First-principles data

Calculations on tetragonal HfZnN₂ (I4̄2d) ((001)-plane biaxial strain: +2.4%) with r²SCAN+D3(BJ) yield a lowest optical phonon at the zone centre (negative if imaginary) of 143.7 cm⁻¹, a mean electronic relative permittivity of 6.242, a long-wavelength refractive index (mean over directions) of 2.498 and a birefringence (extraordinary less ordinary index) of 0.005.
With PBEsol, we obtain for orthorhombic cadmium orthostannate a lowest optical phonon at the zone centre (negative if imaginary) of 73.86 cm⁻¹, a mean lattice thermal conductivity at 300 K of 6.071 W/(m K) and a mean lattice thermal conductivity at 300 K with a single isotope of each element of 6.127 W/(m K).
Calculations on trigonal ordered MgSe₀.₁₂₅Te₀.₈₇₅ (P3m1) with HSE06 yield a lowest optical phonon at the zone centre (negative if imaginary) of 18.99 cm⁻¹.
Calculations on tetragonal Hf₂Pb₃O₇ (I4/mmm) with SevenNet-0 (machine-learned potential) yield a lowest optical phonon at the zone centre (negative if imaginary) of -107.8 cm⁻¹.
Calculations on CdZnSi2As4 (I-4) (-1% biaxial strain in the (100) plane) with HSE06 yield a lowest optical phonon at the zone centre (negative if imaginary) of 62.57 cm⁻¹.
With PBEsol, we obtain for MgScTa (I4mm) (on the lattice of MgScZr) a lowest optical phonon at the zone centre (negative if imaginary) of 157.8 cm⁻¹.
With r²SCAN+D3(BJ), we obtain for rhombohedral Bi₂S₂Se (R3̄m) a lowest optical phonon at the zone centre (negative if imaginary) of 42.41 cm⁻¹.
With MACE-MPA-0 (machine-learned potential), we obtain for trigonal Sn₂Ni₂ScLa (P3̄m1) (+0.75% [112̄0]/[0001] shear strain) a lowest optical phonon at the zone centre (negative if imaginary) of 59.79 cm⁻¹.
With HSE06, we obtain for Cu2ZnCl4 (P-42m) a lowest optical phonon at the zone centre (negative if imaginary) of 48.60 cm⁻¹.
Calculations on HfPtS4 (P-3m1) (+2% biaxial strain in the (0001) plane, other dimensions held) with HSE06+D3 yield a lowest optical phonon at the zone centre (negative if imaginary) of 20.50 cm⁻¹.
Calculations on cubic ordered Hf₀.₂₅Zr₀.₇₅N (Pm3̄m) with PET-OMat-S (machine-learned potential) yield a lowest optical phonon at the zone centre (negative if imaginary) of 157.9 cm⁻¹.
Calculations on tetragonal ordered Cd₀.₈Mg₀.₂Se (I4̄m2) with PET-OMAD-S (machine-learned potential) yield a lowest optical phonon at the zone centre (negative if imaginary) of 32.73 cm⁻¹.
Calculations on orthorhombic disodium acetylide (NaC) (Immm) with PBEsol yield a lowest optical phonon at the zone centre (negative if imaginary) of 158.6 cm⁻¹.
With r²SCAN, we obtain for trigonal ordered Mg₀.₂₅Cd₀.₇₅Te (P3m1) a lowest optical phonon at the zone centre (negative if imaginary) of 24.39 cm⁻¹, a mean lattice thermal conductivity at 300 K of 5.001 W/(m K), a lattice thermal conductivity across the c axis at 300 K of 5.335 W/(m K) and a mean lattice thermal conductivity at 300 K with a single isotope of each element of 5.096 W/(m K).
With r²SCAN, we obtain for orthorhombic Ta₂MgSe₆ (Imm2) a lowest optical phonon at the zone centre (negative if imaginary) of -49.38 cm⁻¹.
Calculations on La4Se3SCl4 (Pm) (+1.2% biaxial strain in the (001) plane) with r²SCAN yield a lowest optical phonon at the zone centre (negative if imaginary) of 51.10 cm⁻¹, a mean electronic relative permittivity of 6.098 and a long-wavelength refractive index (mean over directions) of 2.470.
With PET-OMAD-S (machine-learned potential), we obtain for V5Si (Cmmm) (at 3 GPa) a lowest optical phonon at the zone centre (negative if imaginary) of 163.4 cm⁻¹.
With r²SCAN, we obtain for tetragonal digallium triselenide (Ga₂Se₃) (I4₁md) a lowest optical phonon at the zone centre (negative if imaginary) of 49.15 cm⁻¹, a mean electronic relative permittivity of 5.471, a long-wavelength refractive index (mean over directions) of 2.339 and a birefringence (extraordinary less ordinary index) of -0.069. Experiment gives Ga2Se3 (F-43m) a refractive index of 2.7 (Wemple-DiDomenico fit to the index from reflectance below the gap). Experiment gives Ga2Se3 (phase not stated) an electronic permittivity of 8.9.
With r²SCAN, we obtain for RuAg4 (R-3m) a lowest optical phonon at the zone centre (negative if imaginary) of 41.13 cm⁻¹.
Calculations on cubic AuMoTi₂ (Fm3̄m) with LDA yield a lowest optical phonon at the zone centre (negative if imaginary) of 163.9 cm⁻¹.
Calculations on MgHgTe2 (Pmn21) (at 1 GPa) with PBEsol yield a lowest optical phonon at the zone centre (negative if imaginary) of 19.69 cm⁻¹.
Calculations on orthorhombic ordered MoTa₀.₅Nb₀.₅C₂ (Pmmm) with PBEsol yield a lowest optical phonon at the zone centre (negative if imaginary) of 74.49 cm⁻¹.
Calculations on cubic AuCa₂As (Fm3̄m) with MACE-MPA-0 (machine-learned potential) yield a lowest optical phonon at the zone centre (negative if imaginary) of 77.84 cm⁻¹.
With PBEsol, we obtain for tetragonal ordered Al₀.₅In₀.₅O (I4mm) (under uniaxial strain of +2% in the [110] direction, other dimensions fixed) a lowest optical phonon at the zone centre (negative if imaginary) of 193.7 cm⁻¹, a mean electronic relative permittivity of 4.881 and a long-wavelength refractive index (mean over directions) of 2.209.
With HSE06, we obtain for monoclinic lutetium orthotantalate (LuTaO₄) (P2/c) (+0.8% [010] uniaxial strain) a lowest optical phonon at the zone centre (negative if imaginary) of 90.80 cm⁻¹.
Calculations on orthorhombic AlCuCoTi (Pmmm) with PET-OMat-S (machine-learned potential) yield a lowest optical phonon at the zone centre (negative if imaginary) of 94.56 cm⁻¹.
Calculations on hexagonal ordered Si₀.₅Sn₀.₅ (P6̄m2) with PET-OMAD-S (machine-learned potential) yield a lowest optical phonon at the zone centre (negative if imaginary) of 45.21 cm⁻¹, a mean lattice thermal conductivity at 300 K of 33.52 W/(m K), a lattice thermal conductivity across the c axis at 300 K of 35.33 W/(m K), a lattice thermal conductivity along the c axis at 300 K of 29.91 W/(m K) and a mean lattice thermal conductivity at 300 K with a single isotope of each element of 37.91 W/(m K).
With PBEsol, we obtain for tetragonal Pt₃YP (P4mm) ((001)-plane biaxial strain: -2%) a lowest optical phonon at the zone centre (negative if imaginary) of 82.63 cm⁻¹.
With PET-OMAD-S (machine-learned potential), we obtain for MgZnSe2 (I-42d) a lowest optical phonon at the zone centre (negative if imaginary) of 67.33 cm⁻¹, a mean lattice thermal conductivity at 300 K of 10.13 W/(m K), a lattice thermal conductivity across the c axis at 300 K of 10.20 W/(m K), a lattice thermal conductivity along the c axis at 300 K of 10.00 W/(m K) and a mean lattice thermal conductivity at 300 K with a single isotope of each element of 10.48 W/(m K).
With PET-OMat-S (machine-learned potential), we obtain for orthorhombic Fe₂RuIrSr₂Ge₄ (C222) a lowest optical phonon at the zone centre (negative if imaginary) of 70.65 cm⁻¹.
Calculations on monoclinic Al₄NbTi₃ (Pm) with PBEsol yield a lowest optical phonon at the zone centre (negative if imaginary) of 147.9 cm⁻¹.
With PBEsol, we obtain for TlCu3O2 (P2) (at 10 GPa) a lowest optical phonon at the zone centre (negative if imaginary) of -27.23 cm⁻¹.